First-principles data

According to PET-MAD-S 1.6 (machine-learned potential), ordered Ga0.25Al0.75P0.25As0.75 (space group R3m) (-1% biaxial strain in the (0001) plane) has an E_strain of 2.184 meV/atom and a ⟨σ_∥⟩ (tension positive) of -1.618 GPa.

According to HSE06, YScN2 (space group P3m1) has a calculated electronic band gap of 0.93 eV.

At the PBE+D3(BJ) level, VMoSSeTe2 (space group P3m1) (at 1.5 GPa) shows a change in cell volume of -2.761 %.

According to RPBE, ordered PbZr0.5Ti0.5O3 (space group P4mm) (remark: doubtful: it includes the strain energy of another functional's geometry) has an E_f of -2.16 eV/atom.

Experimentally, MoS1.5Se0.5 (alloy, P63/mmc) has an optical gap of 1.79 eV (1 layer, photoluminescence). According to HSE06@PBE, ordered MoS1.5Se0.5 (space group P3m1) (+0.5% uniaxial strain along [1-100]) has a calculated electronic band gap of 1.16 eV.

At the PBE+D3(BJ) level, Zn6Sb3BrCl2 (space group P31m) shows an E_f of -0.22 eV/atom.

According to BLYP, ordered Cd0.5Zn0.5O (space group P3m1) (on the lattice of MgZnO2) has a lowest ω_opt(Γ) (< 0 if imaginary) of 29.83 cm⁻¹.

According to PBE, Ba2ZrTiO6 (space group Pmm2) has a ρ_calc of 5.934 g/cm³, an average nearest-neighbor distance of 2.150 angstrom, a cell length a of 4.137 angstrom, a lattice parameter b of 8.173 angstrom and an average Ba-site bond length (4 nearest neighbors) of 2.855 angstrom.

At the r2SCAN level, YLuTa2O8 (space group C2) (remark: doubtful) shows an electron band mass of 1.51 m_0.

According to HSE06, Sr2HfRuO6 (space group C2/m) has a net magnetic moment μ of 0.20 μ_B/atom.

At the r2SCAN level, KLaTi2O6 (space group Pmm2) (on the lattice of KLaHf2O6) shows an orientationally averaged effective hole mass (harmonic average) of 1.575 m_0.

At the r2SCAN level, H2ZrTeO6 (space group R-3) (at 4 GPa) shows a cell length a of 4.629 angstrom, a c-axis lattice parameter of 14.56 angstrom, a ρ_calc of 5.843 g/cm³, an average nearest-neighbor distance of 1.550 angstrom, a shortest H–X distance (X in the first shell) of 1.435 angstrom and a longest H bond length in the first coordination shell of 1.435 angstrom.

According to PBE+D3(BJ), PbSiCl6 (space group C2) (-1.2% uniaxial strain along [100]) has an average volume per atom of 27.9 Å³ per atom.

According to PBE, InPO3 (space group R32) has an average volume per atom of 12.3 Å³ per atom.

When Sn2OF2 (C2/m) is measured, a = 9.296, b = 8.076, c = 5.074 Å (diffraction structure determination, on the paper's own axes). When unstrained Sn2OF2 (C2/m) is measured, the density is 5.11 g/cm³ (single crystal, measured density). At the rev-vdW-DF2 level, Sn2OF2 (space group C2/m) (-1.5% uniaxial strain along [001]) shows a cell length a of 9.294 angstrom, a lattice parameter b of 7.928 angstrom, a c-axis lattice parameter of 5.102 angstrom, a ρ_calc of 5.198 g/cm³, an average nearest-neighbor distance of 2.134 angstrom and a shortest O–X distance (X in the first shell) of 2.077 angstrom.

At the PET-MAD-S 1.6 (machine-learned potential) level, Ga4As3F3 (space group C2) shows a Voigt–Reuss–Hill shear modulus of 25.03 GPa, a VRH-averaged elastic modulus E of 63.69 GPa, a Voigt-Reuss-Hill Poisson ratio ν_VRH of 0.272, a longitudinal acoustic velocity (polycrystalline average) of 4.013 km s⁻¹, a transverse elastic wave velocity in the polycrystal of 2.244 km s⁻¹ and a Debye temperature (elastic) of 280.1 K.

At the PET-OMat-S (machine-learned potential) level, Nb3Mo3AgAl (space group Pmm2) (-1.2% uniaxial strain along [010]) shows an average volume per atom of 16.8 Å³ per atom.

At the PET-OMat-S (machine-learned potential) level, NbRuCoNi (space group Pmmm) shows an E_f of -0.19 eV/atom.

At the PBE+D3(BJ) level, Hf2SnTe6 (space group P-3m1) shows an average volume per atom of 29.7 Å³ per atom.

According to MACE-MPA-0 (machine-learned potential), MnFe3N (space group P4/mmm) has an E_f of -0.10 eV/atom.

According to PBE+D3, Li3Ag (space group Fm-3m) (remark: without LO-TO splitting) has a highest-frequency Γ mode without LO–TO splitting of 387 cm⁻¹.

According to CHGNet 0.3.0 (machine-learned potential), Mo3WSi8 (space group Immm) (+1.5% biaxial strain in the (010) plane, other dimensions held) has an E_strain of 6.676 meV/atom and a ⟨σ_∥⟩ (tension positive) of 4.684 GPa.

According to PBEsol, ordered Ge0.25Si0.75O2 (space group P-4) (+1% uniaxial strain along [100]) has an electron band mass of 0.60 m_0.

In the lab, unstrained MnOTe (phase not stated) shows a density of 5.08 g/cm³ (powder). According to PBEsol, MnOTe (space group Imm2) (-1% biaxial strain in the (001) plane) has a cell length a of 6.811 angstrom, a lattice parameter b of 6.811 angstrom, a c-axis lattice parameter of 9.657 angstrom, a ρ_calc of 5.887 g/cm³, an average nearest-neighbor distance of 2.158 angstrom and a shortest Te–X distance (X in the first shell) of 2.657 angstrom.

According to r2SCAN+SOC, Sc2O3 (space group Pna2_1) has an orientationally averaged effective hole mass (harmonic average) of 2.489 m_0.

According to PET-MAD-S 1.6 (machine-learned potential), ordered AlAs0.8Sb0.2 (space group I-4m2) has an average volume per atom of 24.2 Å³ per atom.

According to r2SCAN, ordered Ta0.5Nb0.5MoAl6 (space group Pmmm) (-3% biaxial strain in the (001) plane) has a longest Mo bond length in the first coordination shell of 2.840 angstrom and a (001) out-of-plane strain of 1.368 %.

According to PBE+U, Sr3MnVO7 (space group Amm2) has a net magnetic moment μ of 0.33 μ_B/atom.

At the PBE level, Al2CS (space group R3m) (+0.5% uniaxial strain along [1-100]) shows a cell length a of 3.472 angstrom, a c-axis lattice parameter of 18.21 angstrom, a ρ_calc of 2.577 g/cm³, an average nearest-neighbor distance of 2.048 angstrom, a shortest S–X distance (X in the first shell) of 2.325 angstrom and a longest S bond length in the first coordination shell of 2.611 angstrom.

At the PBE level, TiAl2 (space group I4/mmm) shows an E_f of -0.25 eV/atom.

According to PBE, MnPdCo2 (space group P4mm) (-0.75% uniaxial strain along [001]) has a net magnetic moment μ of 1.75 μ_B/atom.

When SnTe (Fm-3m) is measured, the volume is 31.45 Å³/atom (diffraction). At the PBE level, rocksalt SnTe (space group Fm-3m) shows an average volume per atom of 32.7 Å³ per atom.